Computed values

formula & symmetry & case & functional & remark & result & measured \\
\hline
Hf2ZrO & No. 9 & (001) in-plane biaxial strain of +1% & r²SCAN & - & computed electronic band gap 0.0 eV & - \\
BaCaCd4As4 & No. 65 & - & r²SCAN & - & median optical transition energy E_med 2.879 eV & - \\
CoAgCuAl & No. 47 & - & PBEsol & - & frequency of the lowest Γ-point optical mode (negative values denote imaginary frequencies) 128.6 cm⁻¹ & - \\
NaInS2 & I-42d & - & PET-OMat-S (machine-learned potential) & - & modulus of rigidity (Hill average) 9.85 GPa; polycrystalline Young's modulus (Hill) 26.73 GPa; C11 49.67 GPa; C12 25.76 GPa; C13 28.45 GPa; C33 29.39 GPa & - \\
Au2CuPO4 & No. 1 & in the Au2CuAsO4 lattice & PBEsol & - & orientationally averaged effective hole mass (harmonic average) 1.244 mₑ & - \\
Cs3FeO4 & No. 139 & - & HSE03 & - & net spin moment 0.6 μ_B/atom & - \\
Ba2LuRuO6 & No. 123 & in the Sr2LuRuO6 lattice & vdW-DF2 & doubtful & spin polarization near EF 46.42 % & - \\
Fe3As & No. 223 & - & PBEsol+SOC & - & electronic DOS in a window of about ±0.2 eV centered on the Fermi energy 0.674 states/eV per atom; maximum site-projected spin moment 2.251 μ_B; largest magnitude of the atomic orbital moment μL 0.051 μ_B & - \\
Hf3Ge2 & No. 127 & at 7.5 GPa & HSE06 & - & computed electronic band gap 0.0 eV & Hf3Ge2 (P4/mbm) at ambient pressure: band gap = 0 eV (metallic, no gap) \\
BaSc4O7 & No. 31 & in the BaGa4O7 lattice & PBEsol & - & median optical transition energy E_med 7.801 eV & - \\
PbLaN & P4/nmm & - & vdW-DF3-opt1 & - & average volume per atom 25 Å3/atom & - \\
Al7As3Bi4 & R3m & - & HSE06 & - & computed electronic band gap 0.2 eV & - \\
KYbO2 & No. 166 & - & r²SCAN & - & average volume per atom 15 Å3/atom & - \\
ZnAl5 & No. 65 & - & r²SCAN & - & calculated density 3.523 g/cm³; mean distance to the closest neighbouring atom 2.805 Å; length of lattice vector a 3.966 Å; unit-cell parameter b 11.98 Å; lattice parameter c 3.975 Å; ⟨d⟩ from the Al site to its 12 NNs 2.814 Å & - \\
WMo3VC5 & No. 38 & +2% strain applied along the [001] axis & CHGNet 0.3.0 (machine-learned potential) & - & average volume per atom 10 Å3/atom & - \\
Mn8Sn & I4/mmm & - & optB88-vdW & doubtful: it includes the strain energy of another functional's geometry & heat of formation 0.1 eV/atom & - \\